ZrN (space group Fm-3m) (on the lattice of TiN) was studied in MACE-MPA-0 (machine-learned potential), where its shear modulus (Hill average) equals 213.5 GPa, its Young's modulus (Hill average) equals 579.6 GPa, its elastic constant C11 equals 1353 GPa, its elastic constant C12 equals 339.1 GPa, its elastic constant C44 equals 108.9 GPa and its Poisson's ratio (Hill average) equals 0.357. When unstrained ZrN (cubic rocksalt, Fm-3m) is measured, the shear modulus is 157 GPa. When unstrained ZrN (fcc, Fm-3m) is measured, the Young's modulus is 510 GPa.
Within PET-OMat-S (machine-learned potential), Ni6GaSi2 (space group P-62m) is found to have a shear modulus (Hill average) of 74.95 GPa, a Young's modulus (Hill average) of 198.3 GPa, an elastic constant C11 of 307.6 GPa, an elastic constant C12 of 152.9 GPa, an elastic constant C13 of 146.7 GPa and an elastic constant C33 of 209.8 GPa.
CoPtPdNi (space group Pm) was studied in EAM (force field), where its shear modulus (Hill average) equals 59.81 GPa and its Young's modulus (Hill average) equals 163.8 GPa.
wurtzite GaAs (space group P63mc) was studied in PET-OMat-S (machine-learned potential), where its shear modulus (Hill average) equals 37.88 GPa, its Young's modulus (Hill average) equals 93.27 GPa, its elastic constant C11 equals 112.6 GPa, its elastic constant C12 equals 38.26 GPa, its elastic constant C13 equals 21.55 GPa and its elastic constant C33 equals 132.6 GPa. Experimentally, GaAs (F-43m) has a shear modulus of 46.6 GPa. Experimentally, GaAs (zincblende, F-43m) has a Young's modulus of 120 GPa.
Within PBE+D3(BJ), perovskite potassium magnesium fluoride is found to have a shear modulus (Hill average) of 47.41 GPa, a Young's modulus (Hill average) of 116.8 GPa, an elastic constant C11 of 136.8 GPa, an elastic constant C12 of 40.51 GPa and an elastic constant C44 of 46.91 GPa. Experiment gives KMgF3 (Pm-3m) a shear modulus of 48.86 GPa (perovskite, single crystal, 298 K, Hill average of single-crystal constants, ultrasonic pulse), a C11 of 138.5 GPa (298 K, ultrasonic pulse superposition), a C12 of 43.6 GPa and a C44 of 50 GPa (298 K, ultrasonic pulse superposition).
TiVHfN$_{3}$ (space group P3m1) was studied in MACE-MPA-0 (machine-learned potential), where its shear modulus (Hill average) equals 127.8 GPa, its Young's modulus (Hill average) equals 326.6 GPa, its elastic constant C11 equals 406.2 GPa, its elastic constant C12 equals 148.2 GPa, its elastic constant C13 equals 172.1 GPa and its elastic constant C33 equals 404.4 GPa.
4H-silicon carbide (space group P6$_{3}$mc) (P63mc symmetry prior to optimization) was studied in GGA-PBE, where its shear modulus (Hill average) equals 185.8 GPa, its Young's modulus (Hill average) equals 432.0 GPa, its elastic constant C11 equals 487.1 GPa, its elastic constant C12 equals 104.4 GPa and its elastic constant C13 equals 51.31 GPa. In experiments on it, the Young's modulus is 480 GPa (4H, single crystal, 298 K, p-type layer, doubly-clamped beams, resonant beam frequency), the C11 is 507 GPa (4H, 298 K, Brillouin scattering), the C12 is 95 GPa (hexagonal (4H, 6H), single crystal, one value given for both 4H and 6H) and the C13 is 56 GPa (hexagonal (4H, 6H), single crystal, one value given for both 4H and 6H). In experiments on SiC (α, P63mc), the shear modulus is 178 GPa (ceramic, 298 K, sintered).
Within PET-MAD-S 1.6 (machine-learned potential), ordered Sc$_{0.5}$In$_{0.5}$N (space group P3m1) is found to have a shear modulus (Hill average) of 47.41 GPa, a Young's modulus (Hill average) of 127.1 GPa, an elastic constant C11 of 220.8 GPa, an elastic constant C12 of 115.8 GPa, an elastic constant C13 of 105.9 GPa and an elastic constant C33 of 139.6 GPa.
anatase-type ZrO2 (space group I41/amd) was studied in GGA-PBEsol, where its shear modulus (Hill average) equals 37.79 GPa, its Young's modulus (Hill average) equals 106.1 GPa, its energy relative to the P21/c structure equals 52.00 meV/atom, its Poisson's ratio (Hill average) equals 0.404 and its longitudinal speed of sound in a polycrystal equals 6.975 km/s. Experiment gives ZrO2 (monoclinic, P21/c) a shear modulus of 97 GPa (polycrystal, extrapolated to zero porosity). Experiment gives ZrO2 (phase not stated) a Young's modulus of 200 GPa (structural ceramic), a Poisson's ratio of 0.31 (engineering ceramic) and a longitudinal speed of sound of 7020 m/s (ceramic, sample density 5.70 g/cm3).
L12 LiAu$_{3}$ was studied in PET-OMAD-S (machine-learned potential), where its shear modulus (Hill average) equals 41.64 GPa, its Young's modulus (Hill average) equals 111.9 GPa, its elastic constant C11 equals 161.9 GPa, its elastic constant C12 equals 98.61 GPa, its elastic constant C44 equals 50.06 GPa and its Poisson's ratio (Hill average) equals 0.344.
wurtzite gallium antimonide was studied in r²SCAN+D3(BJ), where its shear modulus (Hill average) equals 34.02 GPa, its Young's modulus (Hill average) equals 85.04 GPa, its elastic constant C11 equals 105.5 GPa, its elastic constant C12 equals 39.77 GPa and its elastic constant C13 equals 23.15 GPa. Measurements on GaSb (F-43m) find a Young's modulus of 85 GPa (polycrystal, 298 K). Measurements on GaSb (zincblende, F-43m) find a shear modulus of 35.4 GPa (isotropic polycrystal average).
Within PET-OMat-S (machine-learned potential), Ni$_{2}$PtCoSi$_{4}$ (space group Pm) is found to have a shear modulus (Hill average) of 72.98 GPa and a Young's modulus (Hill average) of 192.0 GPa.
GeSnS3Se (space group P3m1) was studied in PET-OMat-S+D3(BJ) (machine-learned potential), where its shear modulus (Hill average) equals 21.46 GPa, its Young's modulus (Hill average) equals 54.77 GPa, its elastic constant C11 equals 120.3 GPa, its elastic constant C12 equals 46.12 GPa, its elastic constant C13 equals 15.72 GPa and its elastic constant C33 equals 39.39 GPa.
Within MACE-MPA-0 (machine-learned potential), Pd$_{3}$Sn (space group Pm-3m) (in the unit cell of CoPd$_{3}$) is found to have a shear modulus (Hill average) of 91.82 GPa, a Young's modulus (Hill average) of 247.8 GPa, an elastic constant C11 of 347.1 GPa, an elastic constant C12 of 237.4 GPa, an elastic constant C44 of 129.7 GPa and a Poisson's ratio (Hill average) of 0.349.
Within MACE-MPA-0+D3(BJ) (machine-learned potential), barium yttrium tantalate (space group P4/mmm) is found to have a shear modulus (Hill average) of 80.59 GPa, a Young's modulus (Hill average) of 202.1 GPa, an elastic constant C11 of 243.7 GPa, an elastic constant C12 of 99.87 GPa, an elastic constant C13 of 70.70 GPa and an elastic constant C33 of 262.8 GPa.
Ga4PAs3 (space group Amm2) was studied in GGA-PBEsol, where its shear modulus (Hill average) equals 45.57 GPa, its Young's modulus (Hill average) equals 113.2 GPa, its Poisson's ratio (Hill average) equals 0.242, its Vickers hardness (empirical estimate) equals 6.881 GPa and its longitudinal speed of sound in a polycrystal equals 5.149 km/s.
RuSnBa$_{2}$O$_{6}$ (space group P4/mmm) was studied in SevenNet-0 (machine-learned potential), where its shear modulus (Hill average) equals 68.91 GPa, its Young's modulus (Hill average) equals 177.2 GPa, its Poisson's ratio (Hill average) equals 0.285, its longitudinal speed of sound in a polycrystal equals 5.755 km/s, its transverse speed of sound in a polycrystal equals 3.154 km/s and its elastic Debye temperature equals 432.8 K.
Within MACE-MPA-0 (machine-learned potential), Ni$_{6}$Fe$_{5}$Mn (space group P4/mmm) is found to have a shear modulus (Hill average) of 84.32 GPa, a Young's modulus (Hill average) of 215.4 GPa, an elastic constant C11 of 280.6 GPa, an elastic constant C12 of 56.71 GPa, an elastic constant C13 of 125.6 GPa and an elastic constant C33 of 290.8 GPa.
TiBiAl2O6 (space group R3) was studied in SevenNet-0 (machine-learned potential), where its shear modulus (Hill average) equals 67.76 GPa, its Young's modulus (Hill average) equals 177.0 GPa, its elastic constant C11 equals 279.3 GPa, its elastic constant C12 equals 135.8 GPa, its elastic constant C13 equals 87.58 GPa and its elastic constant C33 equals 214.8 GPa.
Within EAM (force field), FePtNi (space group P3m1) is found to have a shear modulus (Hill average) of 47.60 GPa, a Young's modulus (Hill average) of 130.6 GPa, an elastic constant C11 of 272.6 GPa, an elastic constant C12 of 147.2 GPa, an elastic constant C13 of 109.1 GPa and an elastic constant C33 of 261.2 GPa.
Within GFN1-xTB (tight binding), α-tin is found to have a shear modulus (Hill average) of 16.06 GPa, a Young's modulus (Hill average) of 44.16 GPa, an elastic constant C11 of 74.84 GPa, an elastic constant C12 of 50.69 GPa, an elastic constant C44 of 19.44 GPa and a Poisson's ratio (Hill average) of 0.375. When it is measured, the C11 is 69 GPa (inelastic neutron scattering), the C12 is 29 GPa (diamond) and the C44 is 36.2 GPa (gray tin). When Sn (I41/amd) is measured, the shear modulus is 18.4 GPa (cast). When Sn (tetragonal, I41/amd) is measured, the Poisson's ratio is 0.33 (298 K). When Sn (β, I41/amd) is measured, the Young's modulus is 54 GPa.
Ga2AlSb2As (space group P3m1) was studied in PET-OMAD-S (machine-learned potential), where its shear modulus (Hill average) equals 28.98 GPa, its Young's modulus (Hill average) equals 73.67 GPa, its elastic constant C11 equals 97.58 GPa, its elastic constant C12 equals 34.16 GPa, its elastic constant C13 equals 28.14 GPa and its elastic constant C33 equals 106.3 GPa.
Bi$_{3}$Sb$_{5}$ (space group R3m) was studied in DFT-LDA, where its shear modulus (Hill average) equals 23.42 GPa, its Young's modulus (Hill average) equals 60.08 GPa, its elastic constant C11 equals 95.80 GPa, its elastic constant C12 equals 30.37 GPa, its elastic constant C13 equals 31.07 GPa and its elastic constant C33 equals 53.62 GPa.
Within PET-OMAD-S (machine-learned potential), Ti$_{2}$MoHf$_{3}$N$_{6}$ (space group C2/m) is found to have a shear modulus (Hill average) of 143.4 GPa, a Young's modulus (Hill average) of 366.0 GPa, a Poisson's ratio (Hill average) of 0.276, a longitudinal speed of sound in a polycrystal of 6.586 km/s, a transverse speed of sound in a polycrystal of 3.663 km/s and an elastic Debye temperature of 554.6 K.
Nb2TaMoP4 (space group P-6m2) was studied in MACE-MPA-0 (machine-learned potential), where its shear modulus (Hill average) equals 124.8 GPa, its Young's modulus (Hill average) equals 312.2 GPa, its elastic constant C11 equals 327.1 GPa, its elastic constant C12 equals 127.3 GPa, its elastic constant C13 equals 140.0 GPa and its elastic constant C33 equals 424.0 GPa.
Within SevenNet-0 (machine-learned potential), AgNi$_{4}$Co$_{3}$ (space group P2/m) is found to have a shear modulus (Hill average) of 61.44 GPa, a Young's modulus (Hill average) of 166.0 GPa, a Poisson's ratio (Hill average) of 0.351, a longitudinal speed of sound in a polycrystal of 5.397 km/s, a transverse speed of sound in a polycrystal of 2.586 km/s and an elastic Debye temperature of 381.0 K.
SnSi$_{5}$ (space group I-4m2) (in the unit cell of GeSi$_{5}$) was studied in GGA-PBEsol, where its shear modulus (Hill average) equals 48.38 GPa, its Young's modulus (Hill average) equals 127.0 GPa, its elastic constant C11 equals 180.1 GPa, its elastic constant C12 equals 71.83 GPa, its elastic constant C13 equals 88.01 GPa and its elastic constant C33 equals 157.6 GPa.
ordered Mg$_{0.375}$Cd$_{0.5}$Hg$_{0.125}$S (space group Pm) was studied in MACE-MPA-0 (machine-learned potential), where its shear modulus (Hill average) equals 15.03 GPa, its Young's modulus (Hill average) equals 41.04 GPa, its Poisson's ratio (Hill average) equals 0.365, its longitudinal speed of sound in a polycrystal equals 4.189 km/s, its transverse speed of sound in a polycrystal equals 1.931 km/s and its elastic Debye temperature equals 220.8 K.
HgBaS$_{2}$ (space group R-3m) was studied in SevenNet-l3i5 (machine-learned potential), where its shear modulus (Hill average) equals 2.96 GPa, its Young's modulus (Hill average) equals 8.54 GPa, its elastic constant C11 equals 24.90 GPa, its elastic constant C12 equals 18.82 GPa, its elastic constant C13 equals 24.34 GPa and its elastic constant C33 equals 54.60 GPa.
GeSi$_{5}$C$_{5}$Sn (space group Cm) was studied in MACE-MPA-0 (machine-learned potential), where its shear modulus (Hill average) equals 80.59 GPa and its Young's modulus (Hill average) equals 204.1 GPa.
InMg$_{2}$AgSe$_{4}$ (space group Cm) was studied in MACE-MPA-0 (machine-learned potential), where its shear modulus (Hill average) equals 14.20 GPa and its Young's modulus (Hill average) equals 38.28 GPa.
B1 tin carbide was studied in PET-MAD-S 1.6 (machine-learned potential), where its shear modulus (Hill average) equals 111.5 GPa, its Young's modulus (Hill average) equals 269.9 GPa, its elastic constant C11 equals 265.0 GPa, its elastic constant C12 equals 100.6 GPa and its elastic constant C44 equals 136.7 GPa.